- KLiNb2O6 (R32), at 4 GPa: DFT-PBEsol change in volume -2.872 %
- GeC, atomically thin sheet, -0.8% uniaxial strain along a shortest lattice vector: PET-MAD-S 1.6 (machine-learned potential) energy relative to the unstrained cell 1.176 meV/atom, uniaxial stress, positive in tension -1.117 N/m
- Zn3S2Se (P3m1), +1.5% biaxial strain in the (0001) plane: DFT-r2SCAN volume 21 Å³/atom
- Ga4AlSb5 (I-4): DFT-PBEsol mean electron effective mass 0.02 m_e
- ScAlSb2 (P3m1), at 4 GPa: DFT-PBE calculated band gap 0.9 eV
- fcc Cr: r2SCAN+rVV10 volume 11 Å³/atom; vs experiment: volume 12.46 Å³/atom (diffraction)
- Al2TaNbO8 (Cm), +1.2% biaxial strain in the (001) plane: DFT-PBEsol volume 12 Å³/atom
- Pb3ZrTi2O9 (Pmm2): DFT-PBEsol static dielectric constant 109
- Bi2Sb (C2/m): MACE-MPA-0 (machine-learned potential) bulk modulus 31 GPa
- CaMg4Nd (F-43m): MACE-MPA-0 (machine-learned potential) (remark: not the ground state) bulk modulus 32 GPa
- VReS4, sheet: DFT-r2SCAN ionization energy 5.8 eV
- InAlP2 (R-3m): PET-OMAD-S (machine-learned potential) volume 18 Å³/atom
- Au2In2SeS3 (C2): DFT-r2SCAN mean distance from the Au site to its 4 nearest neighbours 2.709 Å
- anatase TiO2 (I41/amd), -3% biaxial strain in the (110) plane, other dimensions held: DFT-PBEsol mean electron effective mass 0.51 m_e; vs experiment: unstrained TiO2 (anatase, I41/amd): electron mass 1 m_e (single crystal)
- TiMo (Pm-3m), on the lattice of WMo: DFT-PBEsol density of states within about 0.2 eV of the Fermi level 1.722 states/eV per atom, mean Fermi velocity 4.202 10⁵ m/s
- cubic Rb2TeBr6: DFT-PBE mean electronic relative permittivity 3.757, long-wavelength refractive index (mean over directions) 1.938, birefringence (extraordinary less ordinary index) 0.000